AgK5O2S (P4/mmm, tetragonal) by HSE06 => formation energy -1.00 eV per atom
YLiSTe (P3m1, trigonal) by HSE06 => density 4.006 g/cm³, mean distance to the nearest neighbour 2.568 Å, lattice constant a 4.211 Å, lattice constant c 6.896 Å, mean distance from the Y site to its 3 nearest neighbours 2.721 Å
Ni2FeTe4 (C2/m, monoclinic), +3% equibiaxial strain in (001), other strain components zero by rMS-RPBEl => density of states within about 0.2 eV of the Fermi level 0.712 states/eV per atom, spin polarisation near the Fermi level -20.93 %, largest spin moment on one atom 2.435 μB
ordered MgSe0.75Te0.25 (R3m, rhombohedral) by PBEsol => calculated smallest direct gap 1.479 eV
HgLiKTe2 (I-4m2, tetragonal) by WC => volume 30.2 Å³ per atom
ordered W0.25Mo0.75Se2 (P-6m2, hexagonal) by optB86b-vdW => formation energy -0.65 eV per atom
LaH2I (P-3m1, trigonal) by HSE06+D3 => calculated smallest direct gap 3.471 eV
AlSc3N (P6_3/mmc, hexagonal) by MS-PBEl => density of states within about 0.2 eV of the Fermi level 0.840 states/eV per atom
Lu2Mn3Fe (R-3m) by SevenNet-0 (machine-learned potential) => lowest optical phonon at the zone centre (negative if imaginary) 31.60 cm⁻¹
LiLa2CuO2Te2 (P-4m2) by HSE06 => calculated band gap 2.65 eV
Al2Co2Si (P-3m1, trigonal) by r²SCAN => lattice constant a 3.861 Å, lattice constant c 4.906 Å, density 5.242 g/cm³, mean distance to the nearest neighbour 2.367 Å
HgAg2GeS2Se2 (Fmm2, orthorhombic), fixed Ag2HgSnS2Se2 cell by r²SCAN => mean distance to the nearest neighbour 2.434 Å, mean distance from the Ge site to its 4 nearest neighbours 2.340 Å
SnAgY2 (Fm-3m, cubic) by vdW-DF-cx (remark: without LO-TO splitting) => highest zone-center phonon frequency 158 cm⁻¹
Y2N (R-3m, rhombohedral), fixed In2N cell by HSE06 => density of states within about 0.2 eV of the Fermi level 0.590 states/eV per atom
ordered Mo0.5W0.5O3 (P-1, triclinic) by HSE06 => calculated band gap 3.00 eV
CoTi2 (I4/mcm, tetragonal) by LDA => volume 13.9 Å³ per atom [measured: CoTi2 (Fd-3m): volume = 12.70 Å³/atom (diffraction)]
RuTaK2O6 (Fm-3m, cubic) by HSE06 (remark: doubtful: it includes the strain energy of another functional's geometry) => formation energy -1.94 eV per atom
Cu5Nb (F-43m, cubic) by r²SCAN (remark: doubtful) => resistivity at 300 K 70.5 μΩ cm
Sc2SbBi (P6_3/mmc, hexagonal) by LDA => volume 25.0 Å³ per atom
Au2MgF8 (C2/m, monoclinic), biaxial ε∥ = -4.5%, (001) plane by SevenNet-l3i5+D3(BJ) (machine-learned potential) => volume 13.3 Å³ per atom [measured: unstrained Au2MgF8 (P21/c): volume = 14.02 Å³/atom (diffraction)]
Al2Ag3Cu3 (P-62m, hexagonal), fixed Au3Ag3Al2 cell by LDA => density of states within about 0.2 eV of the Fermi level 0.263 states/eV per atom
ZrTiSi (I4/mmm), +2.4% biaxial strain in the (001) plane by PBEsol => volume 17.7 Å³ per atom
CeAu2Si2 (I4/mmm) by HSE06 => calculated band gap 0.00 eV [measured: band gap = 0 eV (a metal, no gap)]
ordered In0.8Al0.2N (Imm2, orthorhombic), +2.4% [010] uniaxial strain, lateral dimensions fixed by PBEsol => calculated band gap 0.00 eV